Calculated properties

formula & symmetry & case & theory & result & measured \\
\hline
Hf2Ti3Ga4 & P21/c & - & DFT-r2SCAN & formation energy from the elements -0.6 eV/atom & - \\
TiP-type ZrP & - & (10-10) facet & DFT-r2SCAN & γ_surf 1.4 J/m² & - \\
CoRu7 & P-6m2 & - & DFT-r2SCAN & mass per unit volume 12.08 g/cm^3; energy above the convex hull of competing phases 79 meV per atom; cohesive energy 6.02 eV/atom; D(EF) 0.96 per eV per atom & - \\
CaZn2P2 & P-3m1 & - & LAK & cell volume per atom 20 Å³ per atom & volume = 19.31 Å³/atom (diffraction) \\
In2Te & P-3m1 & - & r2SCAN+rVV10 & cell volume per atom 30 Å³ per atom & - \\
HfGe & Pnma & - & DFT-r2SCAN & magnetization M 0.0 μ_B/atom & - \\
Fe3Sn2 & R-3m & (01-12) surface & DFT-PBEsol & work function 4.6 eV & - \\
Ti5Fe4Sb4 & R3m & - & PBEsol+DMFT at 600 K with a fixed double counting & smaller of the magnetic-ion shares of the valence and conduction band edge states in DMFT, taken as 0 when no gap exists or a wide band sets it 0.00 %; DMFT average long-lived local moment per Fe atom 0.34 Bohr magnetons & - \\
AgIn3P2Te2 & P-4m2 & - & r2SCAN+rVV10 & mass per unit volume 5.47 g/cm^3; energy above the convex hull of competing phases 25 meV per atom; cohesive energy 3.22 eV/atom & - \\
Eu3Pd3ZnAs4 & Pmmm & - & DFT-r2SCAN & mass per unit volume 8.29 g/cm^3; energy above the convex hull of competing phases 49 meV per atom; cohesive energy 3.86 eV/atom; D(EF) 0.68 per eV per atom & - \\
double perovskite Sr2LuRuO6 & - & - & DFT-HSE06 & formation energy from the elements -2.5 eV/atom & - \\
MgVO3 & Pnma & - & spin-polarised G0W0@HSE06 (with r2SCAN+U's spin-orbit coupling added) & conduction band edge spin splitting (HSE06+G0W0 with SOC) 0.00 eV; QP band gap Eg (G0W0/HSE06, with SOC) 1.95 eV; onset of unoccupied d states measured from EC (G0W0+SOC, HSE06 starting point) 0.00 eV & - \\
Cu5O2(AsO4)2 & P-1 & - & r2SCAN+U+rVV10 & shear modulus 46 GPa; modulus of elasticity in tension 120 GPa & - \\
MnFeB2 & Amm2 & j: 0.9, double counting: fixed, bands: pbesol, kelvin: 600 & PBEsol+DMFT at 600 K with J = 0.9 eV and a fixed double counting & smaller of the magnetic-ion shares of the valence and conduction band edge states in DMFT, taken as 0 when no gap exists or a wide band sets it 0.00 % & - \\
Cu3ZnV4O14 & P1 & - & r2SCAN+U & cell volume per atom 13 Å³ per atom & - \\
Ta3AlC & Cmcm & (011) surface & DFT-r2SCAN & γ_surf 2.8 J/m² & - \\
P2Br4 & P-1 & (111) surface & r2SCAN+D4 & γ_surf 0.1 J/m² & - \\
zircon-type BiVO4 & - & - & DFT-HSE06 & calculated band gap 3.9 eV & - \\
ilmenite-type ZnSiO3 & R-3 & - & DFT-r2SCAN & magnetization M 0.0 μ_B/atom & - \\
Hg4SiS6 & Cc & - & DFT-r2SCAN & shear modulus 18 GPa; modulus of elasticity in tension 46 GPa & - \\
CaTi2N3 & Immm & (011) facet & DFT-r2SCAN & γ_surf 1.5 J/m² & - \\
half-Heusler LiInGe & - & (111) facet & DFT-r2SCAN & γ_surf 0.7 J/m² & - \\
MnGa4 & Pnnm & - & PBEsol+DMFT at 600 K with a fixed double counting, paramagnetic & DMFT bandgap Eg in the PM phase 0.0 eV; instantaneous local moment (DFT+DMFT) 3.657 Bohr magnetons; long-lived local magnetic moment (DMFT) 3.50 Bohr magnetons & MnGa4 (Im-3m): band gap = 0 eV (a metal, no gap) \\
Fe3Ir & P-6m2 & (10-11) surface & DFT-r2SCAN & γ_surf 2.1 J/m² & - \\